melilite-type Ba$_{2}$MnSi$_{2}$O$_{7}$ / HSE / largest magnitude of the magnetisation integrated over one Mn-centred atomic sphere 4.10 μB; vs experimental value: ordered moment 4.1 μB (powder, for Mn, neutron diffraction at 0.53 TN)
Ag$_{3}$CrF$_{6}$ (space group R$\bar{3}$c, No. 167) / HSE / largest magnitude of the magnetisation integrated over one Cr-centred atomic sphere 2.44 μB